| Formula | Symmetry | System | Method | Remark | Result | lab value |
|---|---|---|---|---|---|---|
| Rh5B4 | P63/mmc | -1.5% uniaxial strain along [11-20], other dimensions held | r2SCAN | doubtful | density of states within about 0.4 eV of the Fermi level 0.307 states/eV per atom | - |
| α-cesium chloride | Pm-3m, no. 221 | +1.5% biaxial strain in the (001) plane, other dimensions held | PBE | - | calculated smallest direct gap 4.866 eV | unstrained CsCl (Pm-3m): band gap 8.4 eV (approximate, exciton absorption not clearly separated, optical absorption) |
| Ta5W2C7 | R-3m, no. 166 | +0.75% biaxial strain in the (0001) plane | r2SCAN | - | density of states within about 0.4 eV of the Fermi level 0.347 states/eV per atom; energy relative to the unstrained cell 2.417 meV/atom; mean in-plane stress, positive in tension 4.645 GPa | - |
| Ho10MnIn3 | P63/mmc, no. 194 | - | PBE | - | lattice constant a 9.630 Å; lattice constant c 9.676 Å | - |
| orthorhombic yttrium chromite | - | no spin | AM05 | doubtful: it includes the strain energy of another functional's geometry | energy relative to the ferromagnetic start 950.6 meV per Cr atom | - |
| molybdenum | P63/mmc, no. 194 | - | PET-MAD-S 1.6 (machine-learned potential) | - | energy relative to the bcc structure 502.6 meV/atom | - |
| SnGe2SiO8 | P3, no. 143 | - | PBE | - | mean electron effective mass 0.52 m_e | - |
| AlNbN2Br2 | Pm, no. 6 | +0.5% biaxial strain in the (100) plane | PBE+D3(BJ) | - | longest distance from N to its first shell of neighbours 1.993 Å; strain normal to the (100) plane -0.199 % | - |
| Mn3SnC | Pm-3m, no. 221 | +1% biaxial strain in the (001) plane | PBEsol | - | density of states within about 0.2 eV of the Fermi level 0.859 states/eV per atom; spin polarisation near the Fermi level -31.45 %; largest spin moment on one atom 1.169 μB | Mn3SnC (Pm-3m): ordered moment 2.3 μB (for Mn, give or take 0.1, the larger of two different Mn moments, at 6 K, by neutron diffraction, on a powder) |
| ferric titanate | Cmc21, no. 36 | +1.5% uniaxial strain along [100] | PET-OMat-S (machine-learned potential) | - | volume 11.8 Å³/atom | unstrained Fe2TiO5 (C2/c): volume 10.43 Å³/atom (diffraction) |
| TiSiC2 | P63mc, no. 186 | - | HSE06 | - | calculated band gap 2.00 eV | - |
| Pb2P2O7 | P21/c | +4.5% biaxial strain in the (001) plane, other dimensions held | PBE | - | mean electron effective mass 1.01 m_e | - |
| antifluorite dicalcium stannide | - | - | PBEsol | - | Poisson's ratio (Hill average) 0.232; longitudinal speed of sound in a polycrystal 4.424 km/s; transverse speed of sound in a polycrystal 2.613 km/s; elastic Debye temperature 264.1 K | - |
| CoNi4Si10 | R-3m, no. 166 | +2% uniaxial strain along [0001] | GFN1-xTB (tight binding) | - | volume 14.7 Å³/atom | - |
| FePt3 | P4/mmm, no. 123 | at 4.5 GPa | PBEsol | - | density of states within about 0.4 eV of the Fermi level 0.889 states/eV per atom; largest spin moment on one atom 3.279 μB | FePt3 (Cu3Au type, Pm-3m) at ambient pressure: ordered moment 3.3 μB (for Fe, 0 K, saturation moment) |
| MgZnAl4O8 | Cm, no. 8 | +0.75% biaxial strain in the (001) plane | PBE+D3 | - | mean electron effective mass 0.36 m_e | - |